When cubic Sc$_3$Ni$_{20}$B$_6$ (scandium nickel boride) (Fm$\bar{3}$m, no. 225) is calculated with DFT (PBE), the E$_{form}$ is -0.4 eV atom⁻¹.
We ran DFT (PBE) on α-quartz-type CO$_2$ (at 7.5 GPa) and found that its atomic volume is 7 Å³ per atom. In the lab, CO2 (Pa-3) at ambient pressure shows a volume of 14.82 Å³/atom (150 K, diffraction).
When orthorhombic ordered Sn$_{0.5}$Ge$_{0.5}$O$_2$ (Cmmm, no. 65) is calculated with DFT (PBEsol), the atomic volume is 11 Å³ per atom.
We ran PBE+rVV10L+U on orthorhombic CdMnTe$_2$ (cadmium manganese telluride) (Cmmm, no. 65) (-2% biaxial strain in the (100) plane) and found that its largest local spin magnetic moment μ$_{spin}$ is 4.515 μ_B.
When Sn4SiGe3 (P3m1) (+1.5% biaxial strain in the (0001) plane) is calculated with GFN1-xTB (tight binding), the E$_{strain}$ is 4.642 meV per atom and the direction-averaged in-plane stress σ$_{ip}$ (positive for tension) is 1.618 GPa.
When orthorhombic Cs$_4$Ge$_3$S$_3$ (Fmm2, no. 42) (at 1 GPa) is calculated with r2SCAN meta-GGA, the near-Fermi-level density of states (DOS, window half-width ≈ 0.2 eV) is 0.262 states/eV per atom.
We ran rigid-ion Morse (force field) on tetragonal ordered BaZr$_{0.5}$Ti$_{0.5}$O$_3$ (P4/mmm, no. 123) (-2.4% biaxial strain in the (100) plane, other dimensions held) and found that its E$_{strain}$ is 22.03 meV per atom and its direction-averaged in-plane stress σ$_{ip}$ (positive for tension) is -11.37 GPa.
We ran DFT (PBE) on tetragonal ordered AgAl$_{0.5}$Ga$_{0.5}$Se$_2$ (I$\bar{4}$, no. 82) and found that its directionally averaged hole effective mass (harmonic mean) is 0.239 m0, its shear modulus (VRH average) is 17.77 GPa, its isotropic Young's modulus in the Voigt–Reuss–Hill (VRH) scheme is 47.83 GPa, its elastic stiffness coefficient c$_{11}$ is 69.47 GPa and its elastic stiffness coefficient c$_{12}$ is 43.98 GPa.
We ran SCAN on cubic GeSe and found that its atomic volume is 22 Å³ per atom. As measured, GeSe (Pnma) has a volume of 22.57 Å³/atom (diffraction).
We ran DFT (PBE) on monoclinic ordered Ge$_{0.5}$SiSn$_{0.5}$C (Cm, no. 8) (-1.5% biaxial strain in the (100) plane) and found that its longest Si bond length in the first coordination shell is 1.994 Å and its lattice strain Δd/d$_0$ of the (100) planes is 0.721 %.
When Pd3Ni4 (R-3m) (spins alternating (11-20) planes) is calculated with DFT (PBEsol), the atomic volume is 12 Å³ per atom.
We ran DFT (PBEsol) on tetragonal ordered Mg$_{0.5}$Zn$_{0.5}$SiAs$_2$ (I$\bar{4}$, no. 82) (-3.6% uniaxial strain along [110]) and found that its directionally averaged hole effective mass (harmonic mean) is 0.203 m0, its E$_{strain}$ is 8.466 meV per atom and its σ$_{uniaxial}$ (tensile > 0) is -3.380 GPa.
When cubic Sr$_2$TiFeO$_6$ (strontium titanium iron oxide) (Fm$\bar{3}$m, no. 225) (on the lattice of Sr2HfFeO6) is calculated with r2SCAN meta-GGA (remark: doubtful), the magnetic moment per atom is 0.4 μB/atom.
We ran r2SCAN meta-GGA on PtSi (F-43m) and found that its near-Fermi-level density of states (DOS, window half-width ≈ 0.2 eV) is 0.387 states/eV per atom and its Fermi velocity averaged over the Fermi surface is 10.03 10⁵ m/s.
When a 2D form of GaSbSeTe$_2$ is calculated with r2SCAN meta-GGA (remark: doubtful), the ionization potential (IP) is 4.8 eV.
When hexagonal ordered Sn$_{0.5}$Ge$_{0.5}$ (P6$_3$mc, no. 186) is calculated with rSCAN, the calculated energy gap is 0.0 eV.
We ran rev-vdW-DF2 on SiO2 (P6222) and found that its K$_0$ is 130 GPa. When it is measured, the bulk modulus is 54 GPa (high quartz, high-temperature phase).
When HfZr3C3N (R3m) (+1.6% biaxial strain in the (0001) plane) is calculated with MS2, the near-Fermi-level density of states (DOS, window half-width ≈ 0.2 eV) is 0.150 states/eV per atom.
When orthorhombic Ni-Fe compound Ni$_3$Fe (Pmmn, no. 59) (+3% biaxial strain in the (001) plane) is calculated with DFT (PBE), the longest Ni bond length in the first coordination shell is 2.610 Å and the lattice strain Δd/d$_0$ of the (001) planes is -2.275 %.
When rhombohedral ordered LiTa$_{0.5}$Nb$_{0.5}$O$_3$ (R$\bar{3}$, no. 148) is calculated with DFT (PBE), the directionally averaged hole effective mass (harmonic mean) is 1.721 m0.
When hexagonal Na3Sb (P63/mmc) (+2.4% biaxial strain in the (11-20) plane) is calculated with GW (G0W0@PBEsol), the calculated energy gap is 0.7 eV. In the lab, Na3Sb (hexagonal, P63/mmc) shows a band gap of 1.1 eV (n-type photocathode).
When trigonal Ta$_6$CN$_2$ (P312, no. 149) is calculated with DFT (PBE), the near-Fermi-level density of states (DOS, window half-width ≈ 0.2 eV) is 0.305 states/eV per atom, the shear modulus (VRH average) is 151.8 GPa, the isotropic Young's modulus in the Voigt–Reuss–Hill (VRH) scheme is 385.7 GPa, the elastic stiffness coefficient c$_{11}$ is 474.1 GPa, the elastic stiffness coefficient c$_{12}$ is 173.4 GPa and the elastic stiffness coefficient c$_{13}$ is 185.3 GPa.
We ran MACE-MPA-0 (machine-learned potential) on WC-type VC (+1% biaxial strain in the (0001) plane) and found that its lowest zone-center optical phonon frequency (negative if imaginary) is 455.8 cm^-1.
We ran DFT (PBE) on trigonal ordered GaP$_{0.375}$As$_{0.25}$Sb$_{0.375}$ (P3m1, no. 156) and found that its calculated energy gap is 0.0 eV.